Calculations on NbAgCo3Ni [R3m, rhombohedral] (-0.75% biaxial strain parallel to (0001)) with CHGNet 0.3.0 (machine-learned potential) yield an atomic volume of 12.8 Å³ per atom.

In the lab, PtTe2 (P-3m1) shows a volume of 24.43 Å³/atom (diffraction). With BEEF-vdW, we obtain for platinum ditelluride [Pnnm, orthorhombic] an atomic volume of 27.0 Å³ per atom.